Calculated properties

Q: What does LDA give for B3 aluminium arsenide?
A: The cell volume per atom is 23 Å3/atom.
Experimentally, it has a volume of 22.67 Å³/atom (diffraction).

Q: What does LDA give for a MgPb₂(112̄0) slab (No. 187) (t_film = 6.9 Å)?
A: The electron work function is 3.8 eV.

Task: estimate the vdW-DF2 result for a free-standing 2D crystal of Ga₂SeS (No. 164) (3 monolayers) (remark: doubtful).
Answer: IP 5.9 eV

Task: estimate the LDA result for a free-standing 2D crystal of SnGeSe₂ (remark: doubtful: it includes the strain energy of another functional's geometry).
Answer: enthalpy of mixing from the two-dimensional end members GeSe and SnSe of the same structure type 12.43 meV atom⁻¹

Task: estimate the PBEsol result for a Sb dopant on a Cr site (Sb_{Cr}) in Sr₂CrHfO₆ (No. 225) (1 out of 4).
Answer: average DOS within approximately ±0.4 eV of the Fermi level 0.249 states/eV per atom, spin polarization around the Fermi energy 100 %, net spin magnetisation per cell 7 Bohr magnetons and maximum spin magnetic moment on a single atom 2.147 Bohr magnetons

Q: What does r2SCAN give for neutral Ru on the Te site (Ru_{Te}) in pyrite-type ruthenium ditelluride (24 atoms/cell)?
A: The net spin magnetisation per cell is 2 Bohr magnetons and the maximum spin magnetic moment on a single atom is 1.266 Bohr magnetons.

Task: estimate the r2SCAN+D3(BJ) result for the (110) surface plane of niningerite (magnesium monosulfide) (t_film = 7.3 Å) (remark: doubtful: it includes the strain energy of another functional's geometry).
Answer: specific surface energy 1.2 J/m²

Task: estimate the r2SCAN result for PtSeS (No. 14) (remark: doubtful: it includes the strain energy of another functional's geometry).
Answer: E_f -0.4 eV/atom

Q: What does MACE-MPA-0 (machine-learned potential) give for Li₂TaSbO₆ (No. 148) (remark: without LO-TO splitting)?
A: The top zone-centre optical mode is 812 cm-1.

Q: What does PET-MAD-S 1.6 (machine-learned potential) give for an eta-AuSn₄(001) slab (No. 68) (t_film = 13.3 Å)?
A: The specific surface energy is 0.4 J/m².

Q: What does WC give for Si₅Ge₃ (No. 215)?
A: The maximum phonon frequency at Γ (simulation cell) is 470.8 cm-1 and the enthalpy of mixing ΔH_mix with respect to pure Fd3̄m germanium and Fd3̄m silicon is 15.81 meV atom⁻¹.

Task: estimate the PBE result for a KYS₂(112̄0) slab (No. 166) (t_film = 6.1 Å).
Answer: IP 4.3 eV

Task: estimate the r2SCAN+D3(BJ) result for a LaGa₂(001) slab (No. 74) (t_film = 4.2 Å).
Answer: average DOS within approximately ±0.2 eV of the Fermi level 0.957 states/eV per atom

Q: What does WC give for a neutral vacant Zr site (Va_{Zr}) in a sheet of HfZrO₃Te (24 atoms/cell) (remark: doubtful)?
A: The net spin magnetisation per cell is 0.444 Bohr magnetons and the maximum spin magnetic moment on a single atom is 0.052 Bohr magnetons.

Q: What does HSE06@PBE give for GaBP₂ (No. 160) (remark: doubtful)?
A: The theoretical largest gap near E_F is 1.199 eV and the theoretical E_LUMO − E_HOMO is 1.199 eV.

Q: What does PBEsol give for Si₂CGe (No. 31) (remark: doubtful)?
A: The average DOS within approximately ±0.4 eV of the Fermi level is 0.117 states/eV per atom.

Q: What does LDA give for a CdZnSe₂(112̄0) slab (No. 156) (t_film = 4.1 Å)?
A: The specific surface energy is 0.4 J/m².

Q: What does PBEsol give for the (001) surface of PtNi2 (Immm) (7.7 Å film)?
A: The net magnetic moment μ is 0.6 μB per atom.

Q: What does PBEsol give for a PtCu₃(010) slab (No. 12) (t_film = 8.1 Å) (remark: doubtful)?
A: The average DOS within approximately ±0.2 eV of the Fermi level is 0.273 states/eV per atom.

Task: estimate the HSE06@PBE result for ZnCdF₄ (No. 65).
Answer: theoretical band-gap energy 5.3 eV

Q: What does PBEsol give for an orthorhombic magnesium germanium nitride(100) slab (No. 33) (t_film = 13.7 Å)?
A: The IP is 4.9 eV.

Task: estimate the HSE06 result for Ga₃AsP₂O₁₂ (No. 5) (remark: doubtful: it includes the strain energy of another functional's geometry).
Answer: E_mix (ref. GaPO₄ and GaAsO₄, both P3121) 1.103 meV atom⁻¹

Q: What does PBE+D3(BJ) give for Sn₄AsP₃ (No. 221)?
A: The bulk elastic modulus is 77 GPa.

Q: What does r2SCANh give for a zinc-blende SiGe(110) slab (No. 216) (H-passivated thin film, t = 13.9 Å)?
A: The theoretical E_g^dir is 1.642 eV.